ZrTiPt2Si2 (P-4m2, #115), under biaxial strain of -2.4% in the (100) plane, other dimensions fixed / GGA-PBEsol / computed band gap 0.96 eV
Ga3Al5N8 (P3m1, #156) / r²SCAN / computed band gap 3.55 eV
Cu2TeBr6 (R-3, #148) / HSE06+D3(BJ) / computed band gap 2.42 eV
V2Ni2PtPd (Pmm2, #25), under biaxial strain of -1.5% in the (100) plane, other dimensions fixed / r²SCAN / computed band gap 0.00 eV
TiPt4Al (Cmmm, #65), biaxially strained by +1% in the (001) plane / PBEsol+DMFT / computed band gap 0.00 eV
GaIn2BP4 (Pm, #6) / HSE / computed band gap 1.13 eV
LiRuF6 (P312, #149), under biaxial strain of +3% in the (11-20) plane, other dimensions fixed / GW (G₀W₀@HSE06) / computed band gap 6.04 eV
Hg3ZnSTe3 (R3m, #160), under biaxial strain of +2.4% in the (11-20) plane, other dimensions fixed / HSE / computed band gap 0.37 eV
NbZr2S3Te3 (Cm, #8) / r2SCAN+rVV10+SOC / computed band gap 0.00 eV
MgHfN2 (R-3m), at 10 GPa / TASK / computed band gap 2.00 eV
Ba4Hf3O10 (I4/mmm, #139), +1.5% shear deformation between [100] and [001] / LDA / computed band gap 3.46 eV
MgTa2Ti (P4/mmm, #123) / HISS+SOC / computed band gap 0.00 eV
Ga2Al4AsSb5 (P3m1, #156) / GGA-PBEsol / computed band gap 0.23 eV
PtCuTe4 (P2/m) / HSE / computed band gap 0.00 eV
AgAlS2 (R-3m, #166) / HSE / computed band gap 2.55 eV; vs lab value: AgAlS2 (I-42d): band gap = 3.13 eV (single crystal, room-temperature gap)
YN (P63/mmc, #194), +4.5% shear deformation between [1-100] and [11-20] / GW (G₀W₀@PBEsol) / computed band gap 1.62 eV; vs lab value: unstrained YN (Fm-3m): band gap = 1.5 eV